Simulation summary

Fe2Ni (No. 227) by PBE (remark: doubtful) -> degree of spin polarisation around E_F -26.66 %, energy relative to the I4/mmm phase 198.8 meV per atom
LiMg2Mn3O8 (No. 160), -3.6% (0001) biaxial strain by PBEsol (remark: doubtful: the average over energy may be far from the value at the Fermi level itself, and can even change the other way) -> degree of spin polarisation around E_F -97.87 %
Ba2VRuO6 (P4/mmm), +3.6% shear strain between [100] and [001] by LDA (remark: doubtful) -> degree of spin polarisation around E_F 3.04 %
MnNi2Si (No. 221) by PBEsol (remark: not the ground state; doubtful) -> degree of spin polarisation around E_F -37.08 %, largest on-site spin moment 3.643 μ_B, energy difference ΔE with respect to the Fm-3m ordered configuration 81.24 meV per atom
K2ReF4Cl2 (No. 123), pressure: 4.5 GPa by vdW-DF-cx -> degree of spin polarisation around E_F -13.07 %, largest on-site spin moment 2.167 μ_B
RePtNiGa (F-43m), on the lattice of MnPtNiGa by PBE (remark: doubtful) -> degree of spin polarisation around E_F 12.07 %
Fe4Co (Fmmm), +3% uniaxial strain along [100], other dimensions held by PBEsol -> degree of spin polarisation around E_F 3.26 %, largest on-site spin moment 2.437 μ_B, uniaxial stress (+ tensile, − compressive) 7.817 GPa
IrAg3N (No. 221) by PBEsol (remark: doubtful) -> degree of spin polarisation around E_F -11.48 %, largest on-site spin moment 0.206 μ_B
Fe6CoNi5 (No. 123), +3% equibiaxial strain in (001), other strain components zero by PBEsol -> degree of spin polarisation around E_F -47.26 %, largest on-site spin moment 2.658 μ_B, mean in-plane stress (negative in compression) 11.89 GPa
V3SSe2Te3, sheet, on the lattice of Pt3SSe2Te3 by PBEsol -> degree of spin polarisation around E_F 78.10 %, largest on-site spin moment 1.481 μ_B
MgNiFe4O8 (No. 160), under +3.38% shear between [11-20] and [0001] by PBE -> degree of spin polarisation around E_F -12.25 %, largest on-site spin moment 3.859 μ_B, shear stress 1.584 GPa
SrBaRu2O6 (No. 123) by PBE -> degree of spin polarisation around E_F 1.78 %
VSSe (No. 156) by PBE+D3(BJ) -> degree of spin polarisation around E_F 0.34 %
Mo4GaSe8 (F-43m), -0.8% biaxial strain in the (001) plane by PBE (remark: doubtful: the smearing may have much effect on the result) -> degree of spin polarisation around E_F -29.21 %, largest on-site spin moment 0.233 μ_B
hexagonal close-packed Ni by r²SCAN -> degree of spin polarisation around E_F -81.21 %, largest on-site spin moment 0.745 μ_B [lab value: Ni (Fm-3m): ordered moment = 0.62 μB (for Ni, neutron scattering)]
MnNi2Cu (Cmmm) by PBEsol (remark: not the ground state; doubtful) -> degree of spin polarisation around E_F -7.61 %
HfTiV2O8 (No. 35), uniaxial [100] strain of -1.2% by PBE (remark: doubtful: the average over energy may be far from the value at the Fermi level itself, and can even change the other way) -> degree of spin polarisation around E_F 94.49 %
TaVS8 (No. 89), fixed TaNbS8 cell by MS2 -> degree of spin polarisation around E_F 18.26 %
Cr2Te3 (No. 163), +3% equibiaxial strain in (0001), other strain components zero by PBEsol -> degree of spin polarisation around E_F 69.99 %, largest on-site spin moment 3.096 μ_B, mean in-plane stress (negative in compression) 3.247 GPa [lab value: Cr2Te3 (P-31c): ordered moment = 2.78 μB (for Cr, the largest of three Cr sites, by neutron scattering, on a single crystal)]
Y2RuMnO6 (Fm-3m) by PBE+U -> degree of spin polarisation around E_F -5.31 %, largest on-site spin moment 3.378 μ_B
MnFePt6 (No. 225) by LDA (remark: not the ground state; doubtful) -> degree of spin polarisation around E_F -8.42 %
ZrNbTi2O8 (No. 21) by r²SCAN (remark: doubtful) -> degree of spin polarisation around E_F 73.22 %
Sr2RhO2S2 (I4/mmm) by PBEsol -> degree of spin polarisation around E_F -46.86 %, largest on-site spin moment 0.518 μ_B
Mg2LaNi9 (No. 166) by PBEsol (remark: doubtful) -> degree of spin polarisation around E_F -20.68 %